1. BiCa2 (I4/mmm, #139): r²SCAN formation enthalpy -0.94 eV/atom
2. InAsO3 (R3m, #160), (12-32)-oriented surface: r²SCAN surface formation energy 0.84 J/m^2
3. CuSrSeF (P4/nmm, #129): HSE06 theoretical smallest direct band-gap energy E_g,dir 2.49 eV, theoretical band gap including spin-orbit coupling 2.41 eV [measured: CuSrSeF (P4/nmm): optical gap 2.8 eV (at an unstated temperature, by optical transmission, on a film), band gap 2.8 eV (film, UV-vis-NIR optical transmission)]
4. SnZn2SiP4 (I-4, #82), substitutional Al on the Si site: a hydrogen-like model (on r2SCAN's band mass) (remark: a hydrogen-like estimate) acceptor charge transition level referenced to the VBM 0.04 eV, trap depth of the deepest defect level, relative to the nearest band edge 0.04 eV
5. Ni5Zn4Te3O18 (P3, #143): r2SCAN+U (remark: the magnetic order is undecided) total magnetic moment per atom 0.07 μB/atom
6. Nowotny–Juza ZnLiP: DD-r2SCANH with spin-orbit coupling theoretical bandgap energy 2.08 eV [measured: band gap 2.04 eV (half-Heusler)]
7. Sb4Se3S3 (Pmc21), (010) surface: the study of adsorption in HSE06 (starting from r2SCAN+rVV10's structures) energy of adsorption of CO from the Heyd–Scuseria–Ernzerhof (HSE06) functional -0.05 eV
8. Ti2NbPd (Fm-3m), (331) surface: r²SCAN electron work function 4.08 eV